Calculated properties

At the PBEsol level, pyrite palladium diselenide (at p = 3 GPa) shows a theoretical density of 7.754 g/cc and a shortest interatomic distance involving Pd of 2.544 Å. As measured, PdSe2 (distorted pyrite-type orthorhombic, Pbca) at ambient pressure has a density of 6.77 g/cm³. At the PBE level, spinel cadmium indate (-1% equibiaxial strain in (110)) shows a theoretical density of 6.737 g/cc, an average nearest-neighbor distance of 2.205 Å, a smallest first-neighbour distance of indium of 2.202 Å, a longest In bond length in the first coordination shell of 2.214 Å and a relative change in the (110) interplanar spacing of 0.962 %. Experimentally, unstrained CdIn2O4 (spinel, Fd-3m) has a density of 6.92 g/cm³ (powder). At the r2SCAN+rVV10 level, monoclinic TaPtS₂Se₂ (C2/m, #12) shows a theoretical density of 7.633 g/cc, an average nearest-neighbor distance of 2.470 Å, a unit-cell edge length a of 13.21 Å, a cell parameter along the b axis of 3.571 Å, a unit-cell parameter c of 6.112 Å and an interaxial angle β in the conventional cell of 115.5 °. At the PBEsol level, tetragonal In₄Te (P4̄2₁c, #114) shows a theoretical density of 7.139 g/cc, a unit-cell edge length a of 6.664 Å and an average nearest-neighbor distance at the 8-coordinate Te site of 3.189 Å. According to PBEsol, gamma-ZrH (P42/mmc) has a theoretical density of 6.026 g/cc, an average nearest-neighbor distance of 2.025 Å, a unit-cell edge length a of 3.194 Å, a unit-cell parameter c of 4.984 Å and an average nearest-neighbor distance at the 4-coordinate Zr site of 2.025 Å. Measurements on ZrH (P42/mmc) find a = 3.243, c = 4.948 Å (diffraction). At the rVV10 level, SnPbSeTe (Pm) shows a theoretical density of 6.784 g/cc, an average nearest-neighbor distance of 3.052 Å, a unit-cell edge length a of 4.573 Å, a cell parameter along the b axis of 4.492 Å, a unit-cell parameter c of 12.69 Å and an interaxial angle β in the conventional cell of 90.76 °. According to PBE, rhombohedral Mg₂WGeO₆ (R3, #146) has a theoretical density of 5.819 g/cc, an average nearest-neighbor distance of 1.991 Å, a unit-cell edge length a of 5.365 Å, a unit-cell parameter c of 13.77 Å and an average nearest-neighbor distance at the 6-coordinate W site of 1.955 Å. At the rev-vdW-DF2 level, trigonal ZrTiS₄ (P3m1, #156) shows a theoretical density of 3.525 g/cc, an average nearest-neighbor distance of 2.498 Å, a unit-cell edge length a of 3.536 Å, a unit-cell parameter c of 23.26 Å and an average nearest-neighbor distance at the 6-coordinate Ti site of 2.455 Å. According to PBE, Zn4SSeTe2 (P2/m) has a theoretical density of 6.222 g/cc, an average nearest-neighbor distance of 2.694 Å, a unit-cell edge length a of 6.676 Å, a cell parameter along the b axis of 3.850 Å, a unit-cell parameter c of 6.882 Å and an interaxial angle β in the conventional cell of 108.7 °. According to PBEsol, monoclinic PbCdSe₂ (Cm, #8) has a theoretical density of 6.341 g/cc, an average nearest-neighbor distance of 2.697 Å, a unit-cell edge length a of 13.16 Å, a cell parameter along the b axis of 4.379 Å, a unit-cell parameter c of 17.71 Å and an interaxial angle β in the conventional cell of 101.5 °. At the PBE level, cubic MoSTe (F4̄3m, #216) shows a theoretical density of 6.178 g/cc, an average nearest-neighbor distance of 2.532 Å, a unit-cell edge length a of 10.32 Å and an average nearest-neighbor distance at the 3-coordinate Mo site of 2.366 Å. At the r2SCAN level, tetragonal RbAgO (I4/mmm, #139) (initially I4̄m2) shows a theoretical density of 4.748 g/cc, an average nearest-neighbor distance of 2.310 Å, a unit-cell edge length a of 10.05 Å, a unit-cell parameter c of 5.802 Å and a shortest interatomic distance involving Ag of 2.052 Å. Measurements on RbAgO (I4/mmm) find a = 10.025, c = 5.67 Å. According to PBEsol, NaCl-type aluminium phosphide has a theoretical density of 3.016 g/cc, an average nearest-neighbor distance of 2.518 Å, a unit-cell edge length a of 5.035 Å and an average nearest-neighbor distance at the 6-coordinate Al site of 2.518 Å. Measurements on AlP (cubic, F-43m) find a density of 2.4 g/cm³ (300 K). According to PBEsol, CoZrNi2Si4 (Pm) has a theoretical density of 6.064 g/cc, an average nearest-neighbor distance of 2.319 Å, a unit-cell edge length a of 5.305 Å, a cell parameter along the b axis of 3.656 Å, a unit-cell parameter c of 5.483 Å and an interaxial angle β in the conventional cell of 102.0 °. According to r2SCAN+rVV10, MgO (Fm-3m) has a theoretical density of 3.648 g/cc, an average nearest-neighbor distance of 2.093 Å, a unit-cell edge length a of 4.187 Å and an average nearest-neighbor distance at the 4-coordinate Mg site of 2.093 Å. In the lab, it shows a density of 3.584 g/cm³ (X-ray diffraction) and a = 4.211 Å (rock salt). At the PBEsol level, TaNbN2 (Imm2) shows a theoretical density of 11.77 g/cc and an average nearest-neighbor distance of 2.215 Å.